Simulation summary

formula; space group; system; theory; remark; largest spin moment on one atom [μB]; experimental value
Cs4FeO3; P-1; -; r²SCAN; -; 3.264; -
MnB₂TiO₆; R-3, #148; -; LAK; -; 4.545; -
2H-vanadium diselenide; P6₃/mmc, #194; ultrathin sheet, 2 layers; HSE06+D3(BJ); -; 1.362; -
europium hydride bromide (EuHBr); P4/nmm, #129; -; mTASK; -; 6.782; -
InFeB₂O₆; R-3, #148; -; MN15-L; not the ground state; 4.349; -
CuZn₂P₂O₈ (001); P-1, #2; 6.1 Å film; BEEF-vdW; -; 0.599; -
Mn4SnO8; C2/m; -; PBEsol; not the ground state; 3.397; -
cobalt chromium selenide (CoCr₂Se₄); C2/m, #12; (001) facet, 16.3 Å film; HISS; -; 3.371; -
BaCoS₂O₈; C2/m, #12; -; WC; -; 2.579; -
CaMgS2; -; (001) film, about 8 Å thick (on the ordered crystal's own axes), with Mn for the outermost Mg; PBEsol; -; 4.237; -
rhombohedral bismuth ferrite; -; -; MS0; -; 3.983; ordered moment 4.11 μB (rhombohedrally distorted perovskite, single crystal, for Fe)
MgScCrS4; Imma; -; PBEsol; -; 2.756; -